DFT results

Compound; Space group; Functional; Volume per atom [A^3/atom]; measured
triclinic C6H12N2O7P2; P-1, no. 2; r2SCAN+rVV10; 9.0; volume 9.36 Å³/atom (293 K, diffraction)
LaZrGa; P4/nmm; r²SCAN; 26.3; -
triclinic La4FeSn; P-1, no. 2; r²SCAN; 31.4; -
orthorhombic SrMg6Cu6; Immm, no. 71; r²SCAN; 17.2; -
rhombohedral Zr2NbMoC4; R3m, no. 160; r²SCAN; 11.8; -
monoclinic C6H2ClN3O6; P21/c, no. 14; r2SCAN+rVV10; 11.8; volume 12.88 Å³/atom (diffraction)
C18H13ClN2O2; P-1; r2SCAN+rVV10; 9.6; -
ReH7C2O5; P-1; r2SCAN+rVV10; 8.9; volume 9.44 Å³/atom (193 K, diffraction)